Computed values

PET-OMat-S (machine-learned potential) run on LuTbTe2 [R-3m, rhombohedral] (remark: without LO-TO splitting) finished: highest phonon wavenumber at q = 0 (without LO–TO splitting) = 147 cm-1
SevenNet-0 (machine-learned potential) run on HfNb2TiO8 [Pm, monoclinic] (remark: without LO-TO splitting) finished: highest phonon wavenumber at q = 0 (without LO–TO splitting) = 656 cm-1
PET-MAD-S 1.6 (machine-learned potential) run on Cd5S2SeTe2 [R3m, rhombohedral], -0.75% uniaxial deformation along [0001] (remark: without LO-TO splitting) finished: highest phonon wavenumber at q = 0 (without LO–TO splitting) = 281 cm-1
rigid-ion Morse (force field) run on SnSiO4 [P2, monoclinic] (remark: without LO-TO splitting) finished: highest phonon wavenumber at q = 0 (without LO–TO splitting) = 994 cm-1
WC run on AlIn3P4 [P-43m, cubic] (remark: without LO-TO splitting) finished: highest phonon wavenumber at q = 0 (without LO–TO splitting) = 398 cm-1
PBEsol run on TiZrN2 [P-6m2, hexagonal] (remark: without LO-TO splitting) finished: highest phonon wavenumber at q = 0 (without LO–TO splitting) = 680 cm-1
LDA run on molybdenum diselenide [R3m, rhombohedral], in the unit cell of MoS2 (remark: without LO-TO splitting) finished: highest phonon wavenumber at q = 0 (without LO–TO splitting) = 370 cm-1 [experiment: MoSe2 (2H, P63/mmc): highest zone-centre phonon 353 cm⁻¹ (few layers, film, 2 layers, 300 K, confocal Raman)]
LDA run on zincblende gallium arsenide (remark: without LO-TO splitting) finished: highest phonon wavenumber at q = 0 (without LO–TO splitting) = 272 cm-1 [experiment: highest zone-centre phonon 268.2 cm⁻¹ (far-infrared ellipsometry)]
MACE-MPA-0 (machine-learned potential) run on CrZn2Te3 [Imm2, orthorhombic] (remark: without LO-TO splitting) finished: highest phonon wavenumber at q = 0 (without LO–TO splitting) = 191 cm-1
PET-OMAD-S (machine-learned potential) run on ScYAlN3 [P3m1, trigonal] (remark: without LO-TO splitting) finished: highest phonon wavenumber at q = 0 (without LO–TO splitting) = 710 cm-1
r²SCAN run on CdZn3S2Se2 [R3m, rhombohedral], +2.4% equibiaxial strain in (11-20) (remark: without LO-TO splitting) finished: highest phonon wavenumber at q = 0 (without LO–TO splitting) = 318 cm-1
PBE run on NbWS4, sheet (remark: without LO-TO splitting) finished: highest phonon wavenumber at q = 0 (without LO–TO splitting) = 390 cm-1
r2SCAN+rVV10 run on K5AgTe3 [P-62m, hexagonal] (remark: without LO-TO splitting) finished: highest phonon wavenumber at q = 0 (without LO–TO splitting) = 149 cm-1
EAM (force field) run on titanium [P6/mmm, hexagonal] (remark: without LO-TO splitting) finished: highest phonon wavenumber at q = 0 (without LO–TO splitting) = 287 cm-1
PET-MAD-S 1.6 (machine-learned potential) run on Tl4ClBr3 [Cmmm, orthorhombic] (remark: without LO-TO splitting) finished: highest phonon wavenumber at q = 0 (without LO–TO splitting) = 108 cm-1
PET-OMAD-S+D3(BJ) (machine-learned potential) run on CuPt-ordered In2PAs, +1.5% equibiaxial strain in (0001) (remark: without LO-TO splitting) finished: highest phonon wavenumber at q = 0 (without LO–TO splitting) = 311 cm-1
GFN1-xTB (tight binding) run on Sn5Si3 [P-43m, cubic] (remark: without LO-TO splitting) finished: highest phonon wavenumber at q = 0 (without LO–TO splitting) = 356 cm-1
PBE run on CaMg2Sb2 [P-3m1] (remark: without LO-TO splitting) finished: highest phonon wavenumber at q = 0 (without LO–TO splitting) = 241 cm-1
MACE-MPA-0 (machine-learned potential) run on B20 cobalt monosilicide (remark: without LO-TO splitting) finished: highest phonon wavenumber at q = 0 (without LO–TO splitting) = 413 cm-1 [experiment: highest zone-centre phonon 420 cm⁻¹ (single crystal, infrared reflectivity)]
SevenNet-l3i5 (machine-learned potential) run on Ba2ZrVS6 [P-3m1, trigonal] (remark: without LO-TO splitting) finished: highest phonon wavenumber at q = 0 (without LO–TO splitting) = 367 cm-1
PBE+D3(BJ) run on In2SeS [P-3m1], -3% biaxial strain in the (0001) plane (remark: without LO-TO splitting) finished: highest phonon wavenumber at q = 0 (without LO–TO splitting) = 293 cm-1
PBE run on beta-gallium nitride (remark: without LO-TO splitting) finished: highest phonon wavenumber at q = 0 (without LO–TO splitting) = 516 cm-1 [experiment: highest zone-centre phonon 552 cm⁻¹]
PBEsol run on t-zirconia (remark: without LO-TO splitting) finished: highest phonon wavenumber at q = 0 (without LO–TO splitting) = 642 cm-1 [experiment: highest zone-centre phonon 648 cm⁻¹ (tetragonal, powder, Raman spectroscopy)]
MACE-MPA-0 (machine-learned potential) run on TiGe [F-43m, cubic], in the unit cell of SnGe (remark: without LO-TO splitting) finished: highest phonon wavenumber at q = 0 (without LO–TO splitting) = 183 cm-1
PBEsol+D3(BJ) run on cinnabar (mercury sulfide), (10-10) biaxial strain, ε_∥ = -2.25%, ε_⊥ = 0 (remark: without LO-TO splitting) finished: highest phonon wavenumber at q = 0 (without LO–TO splitting) = 311 cm-1 [experiment: unstrained HgS (P3121): highest zone-centre phonon 342 cm⁻¹ (Raman and infrared spectroscopy)]
PBEsol run on rocksalt sodium iodide (remark: without LO-TO splitting) finished: highest phonon wavenumber at q = 0 (without LO–TO splitting) = 118 cm-1 [experiment: NaI (Fm-3m): highest zone-centre phonon 115 cm⁻¹ (film, far-infrared transmission)]
PBE+D3(BJ) run on InGa3SeS3 [P3m1, trigonal] (remark: without LO-TO splitting) finished: highest phonon wavenumber at q = 0 (without LO–TO splitting) = 336 cm-1
PBE run on IrIn [Pm-3m, cubic], +3% equibiaxial strain in (001) (remark: without LO-TO splitting) finished: highest phonon wavenumber at q = 0 (without LO–TO splitting) = 148 cm-1
PET-OMat-S (machine-learned potential) run on Pb4S2SeTe [P3m1, trigonal] (remark: without LO-TO splitting) finished: highest phonon wavenumber at q = 0 (without LO–TO splitting) = 223 cm-1
PBEsol run on YScO3 [R-3c] (remark: without LO-TO splitting) finished: highest phonon wavenumber at q = 0 (without LO–TO splitting) = 695 cm-1
SevenNet-0 (machine-learned potential) run on Pt3NiGe2Si2 [Pm] (remark: without LO-TO splitting) finished: highest phonon wavenumber at q = 0 (without LO–TO splitting) = 356 cm-1
GFN1-xTB (tight binding) run on SiGe [P-6m2], +2% uniaxial strain along [11-20], other dimensions held (remark: without LO-TO splitting) finished: highest phonon wavenumber at q = 0 (without LO–TO splitting) = 368 cm-1 [experiment: Si0.5Ge0.5 (diamond-type random alloy, Fd-3m): highest zone-centre phonon 490 cm⁻¹ (film, 300 K, Raman scattering)]